AM05 run on monoclinic B3 In1 Sb4 (Cm) finished: density of states within about 0.2 eV of the Fermi level = 0.102 states/eV per atom
HSE06 run on rhombohedral Ag2 Ca1 Cl6 Sr1 (R3) (remark: doubtful: it includes the strain energy of another functional's geometry) finished: formation energy = -1.8 eV per atom
r²SCAN run on tetragonal Ag2 Ca1 Mg2 (I4/mmm), under biaxial strain of +2% in the (100) plane, other dimensions fixed finished: density of states within about 0.2 eV of the Fermi level = 0.469 states/eV per atom, energy relative to the unstrained cell = 6.135 meV/atom, mean in-plane stress, positive in tension = 2.012 GPa
HSE06 run on tetragonal Al2 Pt1 Sr1 Zn1 (I4mm) finished: elastic constant C33 = 112.8 GPa, elastic constant C44 = 40.88 GPa, Poisson's ratio (Hill average) = 0.302, longitudinal speed of sound in a polycrystal = 4.137 km/s, transverse speed of sound in a polycrystal = 2.205 km/s, elastic Debye temperature = 267.3 K
r²SCAN run on orthorhombic Nb1 O5 V1 (Pmn21), biaxially strained by +2.4% in the (001) plane finished: energy relative to the unstrained cell = 7.272 meV/atom, mean in-plane stress, positive in tension = 3.505 GPa
PBEsol run on Gd3ZrO (P-4m2), -3% uniaxial strain along [001] finished: lattice constant a = 4.848 Å, lattice constant c = 4.648 Å, density = 8.799 g/cm³, mean distance to the nearest neighbour = 2.570 Å, shortest distance from O to its first shell of neighbours = 2.324 Å, longest distance from O to its first shell of neighbours = 2.424 Å
PET-OMat-S+D3(BJ) (machine-learned potential) run on rhombohedral Bi1 S2 Sb3 Te4 (R3m) finished: elastic constant C44 = 20.82 GPa, Poisson's ratio (Hill average) = 0.286
PET-OMat-S+D3(BJ) (machine-learned potential) run on As3PSe6 (Pm) finished: lowest optical phonon at the zone centre (negative if imaginary) = 55.17 cm⁻¹
r²SCAN run on monoclinic Ge1 Nb2 O8 Sr1 (C2/m), biaxially strained by -2% in the (001) plane finished: lowest optical phonon at the zone centre (negative if imaginary) = 45.17 cm⁻¹
r²SCAN+rVV10 run on rhombohedral Cl6 Pb2 Sn1 (R-3m), with the lattice vectors of Pb2SnBr6 finished: mean distance to the nearest neighbour = 2.905 Å, mean distance from the Cl site to its 3 nearest neighbours = 2.905 Å
HSE06 run on rhombohedral SrCO3 (strontium carbonate) (R3m) finished: bulk modulus = 54 GPa [measured: SrCO3 (strontianite (aragonite type), Pnma): bulk modulus 59 GPa (single crystal, 298 K, adiabatic, aggregate from single-crystal stiffnesses, Brillouin spectroscopy)]
r²SCAN run on Ag2PbS3 (Cmc21) finished: formation energy = -0.2 eV per atom
r²SCAN+D3(BJ) run on tetragonal SiBr4 (silicon tetrabromide) (I-42m), P = 4 GPa finished: lowest optical phonon at the zone centre (negative if imaginary) = 76.04 cm⁻¹
optB88-vdW run on tetragonal Al1 Mg1 Y2 (P4/mmm) finished: formation energy = -0.3 eV per atom
HSEsol run on tetragonal Hg2 V1 (I4/mmm) finished: volume = 18 Å³ per atom
HSE12s run on tetragonal Ag1 Au3 Bi2 (I4/mmm) finished: lowest optical phonon at the zone centre (negative if imaginary) = 10.78 cm⁻¹
PBEsol run on orthorhombic N3 Ta2 Zr1 (Ima2) finished: volume = 12 Å³ per atom
MS-PBEl run on monoclinic Au2 Cs3 P2 Rb1 (Pm) finished: formation energy = -0.5 eV per atom
HSE06 run on Hf6Ga2C (P4/mmm) finished: calculated band gap = 0.0 eV
LDA run on trigonal Cd1 Hg1 S2 (P3m1) finished: formation energy = -0.5 eV per atom
HSE06 run on rhombohedral Rb1 Sc1 Te2 (R-3m) finished: calculated smallest direct gap = 2.289 eV, hole mass (harmonic mean over directions) = 0.309 m_e
OFR2 run on TiZn2Sb (I-4m2) finished: volume = 17 Å³ per atom
HLE16 run on zinc blende boron arsenide, P = 3 GPa finished: mean electronic relative permittivity = 9.040, long-wavelength refractive index (mean over directions) = 3.007, birefringence (extraordinary less ordinary index) = 0.000 [measured: BAs (F-43m) at ambient pressure: refractive index 3.29 (at 657 nm, Fabry-Perot interference)]
PET-OMAD-S (machine-learned potential) run on tetragonal Hf1 Ru2 Sn2 Zr1 (P-4m2) finished: bulk modulus = 130 GPa
r²SCAN run on half-Heusler TiIrAs (F-43m), at 4 GPa (remark: without LO-TO splitting) finished: highest zone-center phonon frequency = 267 cm⁻¹
evGW0@PBEsol run on cubic BeO (beryllium oxide) (Fm-3m) finished: calculated smallest direct gap = 11.51 eV [measured: BeO (wurtzite, P63mc): band gap 10.5 eV (approximate value)]
r²SCAN run on trigonal C1 N1 Ta2 Ti2 (P-3m1) finished: formation energy = -1.1 eV per atom
HISS run on TaW4 (R-3m) finished: volume = 16 Å³ per atom
r²SCAN run on rhombohedral Al3 Hf2 W1 (R-3m), +3% uniaxial deformation along [0001] finished: lattice constant a = 5.220 Å, lattice constant c = 13.49 Å, density = 9.726 g/cm³, mean distance to the nearest neighbour = 2.775 Å, shortest distance from W to its first shell of neighbours = 2.707 Å, longest distance from W to its first shell of neighbours = 2.707 Å
MS-PBEl run on orthorhombic Cr1 Ir1 Te1 (Cmcm), +3.6% [010]/[001] shear strain finished: density of states within about 0.2 eV of the Fermi level = 0.354 states/eV per atom
r²SCAN-L run on orthorhombic Bi1 Mo1 N3 (Pmc21) finished: calculated band gap = 1.0 eV
HSE06 run on Ta3Ru4Cu (Pmmm) finished: density of states within about 0.2 eV of the Fermi level = 0.098 states/eV per atom